DFT results

Formula & Space group & System & Functional & Remark & Result & experiment \\
\hline
Zr3S2Se4 & P3m1 & - & r2SCAN+D3(BJ) & - & softest optical mode frequency at q = 0 (negative if unstable) 21.79 1/cm & - \\
Rb2NaCaF6 & Fm-3m & - & PET-OMAD-S (machine-learned potential) & without LO-TO splitting & ω$_{max}$(Γ) 410 1/cm & - \\
CuInSSe & Cc & - & PET-OMAD-S (machine-learned potential) & - & atomic volume 22.3 A^3/atom & - \\
LiScAgAl & F$\bar{4}$3m & - & PBEsol & - & modulus of rigidity (Hill average) 53.27 GPa; VRH Young's modulus 131.4 GPa; C11 120.8 GPa; C12 62.75 GPa; C44 79.88 GPa; ν$_{VRH}$ 0.233 & - \\
BaMg$_{4}$Sn$_{2}$Si & P4/mmm & lattice fixed to that of BaMg$_{4}$Ge$_{2}$Si & r2SCAN & - & average DOS within approximately ±0.2 eV of the Fermi level 0.167 states/eV per atom & - \\
ZrNi$_{6}$Al & P4/mmm & - & r2SCAN-L & - & average DOS within approximately ±0.2 eV of the Fermi level 0.739 states/eV per atom & - \\
SrPdAl$_{3}$ & I4mm & sheared by +3.38% between the [001] and [110] axes & PBEsol & - & average DOS within approximately ±0.2 eV of the Fermi level 0.459 states/eV per atom; strain energy per atom 2.891 meV atom⁻¹; tangential stress 1.373 GPa & - \\
CuGaSn & F$\bar{4}$3m & lattice fixed to that of NiGaSn & HSE06 & - & theoretical band gap 0.00 eV & - \\
Y$_{2}$InCu$_{3}$O$_{6}$ & C2/m & at 4 GPa & LDA & - & theoretical minimum direct band gap 2.005 eV & - \\
epsilon-Ti2N & P42/mnm & -1% biaxial strain in the (110) plane & r2SCAN & - & average DOS within approximately ±0.2 eV of the Fermi level 0.449 states/eV per atom; strain energy per atom 3.963 meV atom⁻¹; mean in-plane normal stress in the tension-positive convention -5.260 GPa & - \\
SrH$_{4}$O$_{2}$Cl$_{2}$ & C2/m & - & MS0 & - & atomic volume 17.5 A^3/atom & SrH4O2Cl2 (C2/c): volume 13.43 Å³/atom (300 K, diffraction) \\
Zn$_{4}$SeS$_{2}$Te & I$\bar{4}$ & biaxially strained by +1% in the (100) plane & PBEsol & - & static ε$_{r}$ 10.4 & - \\
TiRh3 & Pm-3m & +3% uniaxial strain along [111], other dimensions held & HSE06 & - & softest optical mode frequency at q = 0 (negative if unstable) 136.5 1/cm & - \\
CaNiGeSi$_{2}$ & I4mm & - & vdW-DF3-opt2 & - & atomic volume 16.7 A^3/atom & - \\
Cs2Na2Cd2Te3Se & C2 & - & PET-OMAD-S (machine-learned potential) & without LO-TO splitting & ω$_{max}$(Γ) 226 1/cm & - \\
La$_{2}$Ni$_{2}$GeP & P$\bar{6}$m2 & - & LAK & - & atomic volume 21.0 A^3/atom & - \\
TiIrCoGe & I$\bar{4}$m2 & - & PET-OMat-S (machine-learned potential) & - & bulk modulus B$_{0}$ 209 GPa & - \\
Sn3Si7 & I-4m2 & - & r2SCAN & - & softest optical mode frequency at q = 0 (negative if unstable) 38.48 1/cm & - \\
C$_{2}$Si$_{3}$ & Cm & - & AM05 & - & average DOS within approximately ±0.4 eV of the Fermi level 0.217 states/eV per atom & - \\
ScAu & P4/nmm & - & MACE-MPA-0 (machine-learned potential) & - & max. Γ phonon freq. (computed cell) 180.2 1/cm & - \\
Zr$_{2}$TiVN$_{4}$ & P3m1 & lattice fixed to that of Zr$_{2}$TiNbN$_{4}$ & HSE06 & - & theoretical band gap 0.00 eV & - \\
YPd2Al3 & P6/mmm & - & HISS & - & softest optical mode frequency at q = 0 (negative if unstable) 130.1 1/cm & - \\
In2AlP3 & P3m1 & - & PET-OMAD-S (machine-learned potential) & - & atomic volume 23.7 A^3/atom & - \\
RuB & P$\bar{6}$m2 & - & PET-OMAD-S (machine-learned potential) & - & softest optical mode frequency at q = 0 (negative if unstable) 567.5 1/cm & - \\
Nb$_{2}$Pt & I4/mcm & - & PBEsol & without LO-TO splitting & ω$_{max}$(Γ) 268 1/cm & - \\
K2NiF4-type Ba$_{2}$SnO$_{4}$ & - & biaxially strained by -0.8% in the (001) plane & r2SCAN & without LO-TO splitting & ω$_{max}$(Γ) 635 1/cm & - \\
Hf$_{3}$ZrS$_{2}$ & P$\bar{3}$m1 & - & PET-OMat-S (machine-learned potential) & - & C44 84.96 GPa; max. Γ phonon freq. (computed cell) 359.4 1/cm; excess enthalpy over a mechanical mixture of P$\bar{3}$m1 Zr$_{2}$S and P$\bar{3}$m1 Hf$_{2}$S 0.159 meV atom⁻¹; ν$_{VRH}$ 0.287; aggregate compressional wave velocity V$_{P}$ 4.734 km/s; polycrystalline transverse sound velocity 2.588 km/s & - \\
C$_{3}$Ge$_{3}$Si$_{2}$ & Pmm2 & - & PET-OMat-S (machine-learned potential) & - & atomic volume 14.3 A^3/atom & - \\
Pd2Sn3 & P-3m1 & - & PBEsol & - & average DOS within approximately ±0.2 eV of the Fermi level 0.453 states/eV per atom; modulus of rigidity (Hill average) 15.37 GPa; VRH Young's modulus 43.53 GPa; C11 113.8 GPa; C12 81.85 GPa; C13 77.98 GPa & - \\
V$_{4}$GaSi & P4/mmm & - & SevenNet-l3i5 (machine-learned potential) & without LO-TO splitting & ω$_{max}$(Γ) 310 1/cm & - \\
TiTa$_{2}$W$_{3}$ & Amm2 & - & PET-MAD-S 1.6 (machine-learned potential) & - & softest optical mode frequency at q = 0 (negative if unstable) 89.63 1/cm & - \\
InCrO$_{2}$ & R$\bar{3}$m & biaxially strained by +1.5% in the (11$\bar{2}$0) plane & MACE-MPA-0 (machine-learned potential) & - & softest optical mode frequency at q = 0 (negative if unstable) -46.16 1/cm & - \\